First-principles data

## Sn2Si5C in I-4
PET-MAD-S 1.6 (machine-learned potential) results
elastic constant C44: 68.74 GPa
highest zone-centre vibration of the computed cell: 675.9 cm⁻¹
Poisson's ratio (Hill average): 0.234
longitudinal speed of sound in a polycrystal: 6.297 km/s
transverse speed of sound in a polycrystal: 3.709 km/s
elastic Debye temperature: 452.0 K

## Pd2Cu2InSn in I4mm
SevenNet-0 (machine-learned potential) results
elastic constant C44: 16.47 GPa
Poisson's ratio (Hill average): 0.416
longitudinal speed of sound in a polycrystal: 3.707 km/s
transverse speed of sound in a polycrystal: 1.403 km/s
elastic Debye temperature: 184.0 K

## Ti5Ru4Zn in P4/mmm
PET-OMat-S (machine-learned potential) results
elastic constant C44: 85.24 GPa
Poisson's ratio (Hill average): 0.279
longitudinal speed of sound in a polycrystal: 6.173 km/s
transverse speed of sound in a polycrystal: 3.419 km/s
elastic Debye temperature: 461.7 K

## Sb2SSe2 in R-3m
PET-OMat-S+D3(BJ) (machine-learned potential) results
elastic constant C44: 20.86 GPa
Poisson's ratio (Hill average): 0.287

## NiAg2Al5 in R3m
EAM (force field) results
elastic constant C44: 28.89 GPa
Poisson's ratio (Hill average): 0.353
longitudinal speed of sound in a polycrystal: 5.197 km/s
transverse speed of sound in a polycrystal: 2.475 km/s
elastic Debye temperature: 328.4 K

## Y4InSe3 in I4/mmm
PET-MAD-S 1.6 (machine-learned potential) results
elastic constant C44: 21.59 GPa
Poisson's ratio (Hill average): 0.291
longitudinal speed of sound in a polycrystal: 4.596 km/s
transverse speed of sound in a polycrystal: 2.493 km/s
elastic Debye temperature: 279.7 K

## ordered InP0.5Sb0.5 in I-42d
PBEsol results
elastic constant C44: 34.14 GPa
Poisson's ratio (Hill average): 0.292
Vickers hardness (empirical estimate): 3.860 GPa
longitudinal speed of sound in a polycrystal: 4.028 km/s
transverse speed of sound in a polycrystal: 2.184 km/s
elastic Debye temperature: 234.5 K

## CdGa2SiAs4 in I-42m
HSE06 results
elastic constant C44: 54.22 GPa
Poisson's ratio (Hill average): 0.252
longitudinal speed of sound in a polycrystal: 4.956 km/s
transverse speed of sound in a polycrystal: 2.853 km/s
elastic Debye temperature: 329.8 K

## GdNiGa in P-62m
SevenNet-0 (machine-learned potential) results
elastic constant C44: 29.49 GPa
highest zone-centre vibration of the computed cell: 187.2 cm⁻¹
Poisson's ratio (Hill average): 0.399
longitudinal speed of sound in a polycrystal: 3.711 km/s
transverse speed of sound in a polycrystal: 1.520 km/s
elastic Debye temperature: 194.3 K

## Fe2Al in I4/mmm
PET-OMat-S (machine-learned potential) results
elastic constant C44: 113.1 GPa
Poisson's ratio (Hill average): 0.244
longitudinal speed of sound in a polycrystal: 5.816 km/s
transverse speed of sound in a polycrystal: 3.384 km/s
elastic Debye temperature: 487.4 K

## BaZnO2 in P3121
rigid-ion Morse (force field) results
elastic constant C44: 36.23 GPa
Poisson's ratio (Hill average): 0.330
longitudinal speed of sound in a polycrystal: 4.509 km/s
transverse speed of sound in a polycrystal: 2.270 km/s
elastic Debye temperature: 294.4 K

## Zr4PdAu in P4/mmm
PET-MAD-S 1.6 (machine-learned potential) results
elastic constant C44: 61.85 GPa
Poisson's ratio (Hill average): 0.356
longitudinal speed of sound in a polycrystal: 4.046 km/s
transverse speed of sound in a polycrystal: 1.911 km/s
elastic Debye temperature: 233.4 K

## Sc5Ru4Rh in P4/mmm
PET-MAD-S 1.6 (machine-learned potential) results
elastic constant C44: 44.23 GPa
Poisson's ratio (Hill average): 0.302
longitudinal speed of sound in a polycrystal: 5.265 km/s
transverse speed of sound in a polycrystal: 2.803 km/s
elastic Debye temperature: 367.5 K

## CaPt2Ga2 in I4/mmm
PET-OMat-S (machine-learned potential) results
elastic constant C44: 23.72 GPa
Poisson's ratio (Hill average): 0.409
longitudinal speed of sound in a polycrystal: 3.491 km/s
transverse speed of sound in a polycrystal: 1.373 km/s
elastic Debye temperature: 171.6 K

## Ni2Sn in P63/mmc
MACE-MPA-0 (machine-learned potential) results
elastic constant C44: 22.83 GPa
Poisson's ratio (Hill average): 0.396
longitudinal speed of sound in a polycrystal: 4.571 km/s
transverse speed of sound in a polycrystal: 1.896 km/s
elastic Debye temperature: 265.1 K

## CsLiHgF6 in P312
PET-MAD-S 1.6 (machine-learned potential) results
elastic constant C44: 10.43 GPa
Poisson's ratio (Hill average): 0.358
longitudinal speed of sound in a polycrystal: 2.869 km/s
transverse speed of sound in a polycrystal: 1.349 km/s
elastic Debye temperature: 170.5 K

## HgGe2S2 in R-3m
PBEsol results
elastic constant C44: 4.47 GPa
Poisson's ratio (Hill average): 0.285

## La2IrPd in P4/mmm
PET-OMAD-S (machine-learned potential) results
elastic constant C44: 5.68 GPa
Poisson's ratio (Hill average): 0.447
longitudinal speed of sound in a polycrystal: 3.083 km/s
transverse speed of sound in a polycrystal: 0.959 km/s
elastic Debye temperature: 114.2 K

## MnAu4Ag in P4/mmm
PBEsol results
remark: not the ground state
elastic constant C44: 62.32 GPa
largest spin moment on one atom: 3.997 μB

## Al2TeSe4 in I4/m
PET-OMAD-S (machine-learned potential) results
elastic constant C44: 22.23 GPa
Poisson's ratio (Hill average): 0.145
longitudinal speed of sound in a polycrystal: 3.363 km/s
transverse speed of sound in a polycrystal: 2.167 km/s
elastic Debye temperature: 242.1 K

## LiInSe2 in I41/amd
MACE-MPA-0 (machine-learned potential) results
elastic constant C44: 18.33 GPa
Poisson's ratio (Hill average): 0.250
longitudinal speed of sound in a polycrystal: 3.474 km/s
transverse speed of sound in a polycrystal: 2.005 km/s
elastic Debye temperature: 234.7 K
experiment: LiInSe2 (Pna21): Debye temperature 265 K (calorimetric, adiabatic microcalorimetry from 2 K)

## BeGeSb2 in I-42d
PBEsol results
elastic constant C44: 45.00 GPa
Poisson's ratio (Hill average): 0.236
longitudinal speed of sound in a polycrystal: 4.442 km/s
transverse speed of sound in a polycrystal: 2.611 km/s
elastic Debye temperature: 295.0 K

## Ir2PdSi2 in P4/mbm
SevenNet-0 (machine-learned potential) results
elastic constant C44: 29.14 GPa
Poisson's ratio (Hill average): 0.436
longitudinal speed of sound in a polycrystal: 4.738 km/s
transverse speed of sound in a polycrystal: 1.597 km/s
elastic Debye temperature: 224.1 K

## LaIrAl3 in I4mm
MACE-MPA-0 (machine-learned potential) results
elastic constant C44: 39.45 GPa
Poisson's ratio (Hill average): 0.318
longitudinal speed of sound in a polycrystal: 4.396 km/s
transverse speed of sound in a polycrystal: 2.272 km/s
elastic Debye temperature: 277.0 K